Calculations on trigonal dititanium carbide (R-3m) with GFN1-xTB (tight binding) yield a volume of 13 Å³ per atom. With DFT-LDA, we obtain for ordered LiCl0.5I0.5 (I-42d) (+3% equibiaxial strain in (001)) a volume of 25 Å³ per atom. Calculations on 4H-Ag (P63/mmc) (+2.4% uniaxial strain along [11-20]) with GGA-PBEsol yield a volume of 17 Å³ per atom. Experimentally, unstrained Ag (P63/mmc) has a volume of 18.04 Å³/atom (diffraction). With rVV10, we obtain for SnPbGe2Te6 (P312) a volume of 34 Å³ per atom. Calculations on HfZr2NbN4 (Pmmm) with BEEF-vdW yield a volume of 12 Å³ per atom. Calculations on Ti2SiC (P4/mmm) (uniaxial [100] strain of -1%) with DFT-LDA yield a volume of 12 Å³ per atom. With PET-OMat-S (machine-learned potential), we obtain for ordered CdSe0.5Te0.5 (P4/nmm) a volume of 26 Å³ per atom. With PET-MAD-S 1.6 (machine-learned potential), we obtain for rocksalt hafnium mononitride (Fm-3m) (uniaxial [111] strain of -2.4%) a volume of 12 Å³ per atom. In the lab, unstrained HfN (Fm-3m) shows a volume of 11.53 Å³/atom (diffraction).